DFT results

formula, symmetry, functional, volume [Å³ per atom], experiment
CaLaGaO4, Pnma, r2SCAN meta-GGA, 15.5, CaLaGaO4 (Pna21): volume 15.49 Å³/atom (diffraction)